MACE-MPA-0 (machine-learned potential) gives NiTaSi [F-43m, cubic] (remark: without LO-TO splitting) a highest zone-center phonon of 308 cm⁻¹.

DFT-PBEsol predicts that SrBaCs₂F₆ [Fm-3m, cubic] has a formation energy of -3.4 eV per atom.

DFT (r2SCAN) gives Cu₂KRbSe₂ [P-3m1, trigonal] an electron effective mass of 0.12 electron masses.

MGGAC gives MoWSr₂O₈ [I-4, tetragonal] (remark: doubtful) an electron effective mass of 3.29 electron masses.

DFT (r2SCAN) gives ordered Mg₀.₅Zn₀.₅Te [R3m, rhombohedral] a volume of 31 Å³ per atom.

optB88-vdW gives 2H-CuAlO2 [P63/mmc] a volume of 10 Å³ per atom. Experimentally, it has a volume of 9.99 Å³/atom (diffraction).

hybrid DFT (HSE06) gives TiCr2 [Fd-3m] a density of states within about 0.2 eV of the Fermi level of 0.329 states/eV per atom.

DFT (r2SCAN) gives Zn₃Pd₂Sc₃Si [P-62m, hexagonal] a phonon-limited resistivity at 300 K of 26 μΩ cm.

SG4 predicts that InCu₄ [I4/m, tetragonal] has a density of states within about 0.4 eV of the Fermi level of 0.298 states/eV per atom.

optB86b-vdW predicts that NiMnCo₂B₂ [Fmm2, orthorhombic] has a density of states within about 0.2 eV of the Fermi level of 0.965 states/eV per atom, a spin polarisation near the Fermi level of -39.00 % and a largest spin moment on one atom of 2.632 μB.

DFT (LDA) gives CoAl5 [P4/mmm] a density of states within about 0.2 eV of the Fermi level of 0.414 states/eV per atom.

r2SCAN+D3(BJ) predicts that Sn₃S₅Se [P31m, trigonal] has an electron effective mass of 0.42 electron masses.

DFT (r2SCAN) gives cubic antiperovskite Mg₃NSb (remark: without LO-TO splitting) a highest zone-center phonon of 458 cm⁻¹.

DFT (r2SCAN) predicts that Pd5AgSi [P4/mmm] has a volume of 15 Å³ per atom.

MS2 predicts that SnSr₄Se₅ [R-3m, rhombohedral] (remark: doubtful: it includes the strain energy of another functional's geometry) has a formation energy of -1.8 eV per atom.

optPBE-vdW predicts that ordered AlAs₀.₆₂₅Sb₀.₃₇₅ [R3m, rhombohedral] has an electron effective mass of 0.11 electron masses.